Calculated properties

Crystal & Space group & Method & Lattice parameter a [Å] & Lattice constant c [Å] & measured \\
\hline
SrAg₅ & #191 & RPBE & 5.8522 & 4.7369 & a = 5.644, c = 4.631 Å (diffraction) \\